{"formula": "Ga5NP3As (11-20) surface", "sg": "R3m", "case": "5.6 Å thick film", "xc": "DFT (LDA)", "electron affinity [eV]": 4.93}
{"formula": "WV3Ti2", "sg": "R-3m", "xc": "DFT-HSE06", "average volume per atom [Å³/atom]": 15.1}
{"formula": "TiSn2O4", "sg": "P4_2/mbc", "case": "Pd incorporated on the Sn sublattice (Pd_{Sn}), site fraction 1/8", "xc": "DFT-PBEsol", "substitution energy E_sub [eV]": 2.42}
{"formula": "BiB2O4F", "sg": "No. 145", "case": "zinc on the boron site (next to 1 F and 3 O), 1 of 6 replaced", "measured": "undoped BiB2O4F (P32): band gap 4.43 eV (powder, 295 K, UV-Vis diffuse reflectance)", "xc": "DFT-r2SCAN", "computed widest band gap in the vicinity of the Fermi level [eV]": 3.525, "computed occupied-unoccupied gap [eV]": 0.521}
{"formula": "CuPdMgO4", "sg": "Imma", "xc": "r²SCAN+D3(BJ)-ATM", "computed widest band gap in the vicinity of the Fermi level [eV]": 0.330, "computed occupied-unoccupied gap [eV]": 0.330}
{"formula": "NbZr2LaO8", "sg": "I-4", "case": "neutral La interstitial (La_{i}), relative to the pure elements, supercell of 24 atoms", "xc": "DFT-PBEsol", "ΔE_f [eV]": 3.09}
{"formula": "InGa4BP6", "sg": "Cm", "xc": "GFN1-xTB (tight binding)", "average volume per atom [Å³/atom]": 21.2}
{"formula": "OsLaRb2O6", "sg": "Fm-3m", "case": "Zr incorporated on the La sublattice (Zr_{La}), site fraction 1/4", "xc": "DFT-PBEsol", "substitution energy E_sub [eV]": 0.16}
{"formula": "Ga2AlAsSe3", "sg": "Cm", "case": "Sn substituting for Al, 1 in 6", "xc": "TM", "remark": "doubtful: it includes the strain energy of another functional's geometry", "substitution energy E_sub [eV]": 1.85}
{"formula": "SrCaMgP2", "sg": "Cmc21", "xc": "DFT-r2SCAN", "hole conductivity effective mass (directional harmonic mean) [mₑ]": 0.512}
{"formula": "SrBiAs", "sg": "Cmcm", "case": "(001) surface, 6.5 Å film", "xc": "r²SCAN+D3(BJ)+SOC", "remark": "doubtful", "density of states within about 0.2 eV of the Fermi energy [states/eV per atom]": 0.526}
{"formula": "Cu5Si", "sg": "P-62m", "xc": "DFT-r2SCAN", "formation energy per atom [eV atom⁻¹]": -0.05}
{"formula": "Ga4Au3PdY2", "sg": "P-4m2", "case": "neutral Au antisite on the Y site (Au_{Y}), relative to the pure elements, supercell of 30 atoms", "xc": "optPBE-vdW", "remark": "doubtful: it includes the strain energy of another functional's geometry", "ΔE_f [eV]": 3.00}
{"formula": "LiRaFeF6", "sg": "P312", "case": "(11-20) surface, 8.0 Å film", "xc": "DFT-HSE06", "magnetic moment per atom [μB per atom]": 0.56}
{"formula": "HfO2", "sg": "P4_2/nmc", "case": "Er incorporated on the Hf sublattice (Er_{Hf}), site fraction 1/8", "xc": "DFT-PBEsol", "total spin moment m_s of the cell [μB]": 4, "max. atomic spin moment m_s [μB]": 3.057}
{"formula": "In2PbO4", "sg": "Fd-3m", "xc": "DFT-HSE06", "computed bandgap [eV]": 3.14}